HfSnS₄ (space group No. 115) by DFT (PBEsol) -> V/N 21 A^3/atom
Sr₆SnPbO₂ (space group No. 139) by DFT (PBE) -> V/N 28 A^3/atom
Ru₄PdNi₃Si₄ (space group No. 6), uniaxially strained by +0.5% along [010] by DFT (PBEsol) -> V/N 12 A^3/atom
Ag5PS4I2 (space group Amm2), +2% biaxial strain in the (001) plane by revPBE+D3(BJ) -> V/N 23 A^3/atom
CoNiCu₂ (space group No. 99) by EAM (force field) -> V/N 11 A^3/atom
ZrV₆Sb₆ (space group No. 191) by DFT (PBE) -> V/N 18 A^3/atom
ordered W₀.₅Mo₀.₅O₃ (space group No. 4) by SevenNet-l3i5 (machine-learned potential) -> V/N 14 A^3/atom
magnesium telluride (MgTe) (space group No. 225) by DFT-LDA -> V/N 26 A^3/atom; vs measured: MgTe (P63mc): volume = 32.42 Å³/atom (diffraction)
PtRhAl4 (space group P4/mmm), +1.5% uniaxial strain along [100] by PET-MAD-S 1.6 (machine-learned potential) -> V/N 17 A^3/atom
La₂MnFeO₆ (space group No. 123) by CHGNet 0.3.0 (machine-learned potential) -> V/N 12 A^3/atom
ordered Ge₁.₅Si₁.₅N₄ (space group No. 6) by DFT (PBEsol) -> V/N 11 A^3/atom
zinc tin nitride (ZnSnN₂) (space group No. 160), at 3 GPa by DFT (PBEsol) -> V/N 13 A^3/atom
Ga₂AlPAs₂ (space group No. 8), +2% equibiaxial strain in (001) by DFT (PBEsol) -> V/N 22 A^3/atom
MgPb₂O₃ (space group No. 99) by rev-vdW-DF2 -> V/N 18 A^3/atom
AlB2N3 (space group Fmm2) by r2SCAN+rVV10 -> V/N 10 A^3/atom
quartz (silicon(IV) oxide) (space group No. 154), -3% equibiaxial strain in (0001) by Tersoff (force field) -> V/N 13 A^3/atom; vs measured: unstrained SiO2 (P3221): volume = 12.54 Å³/atom (diffraction)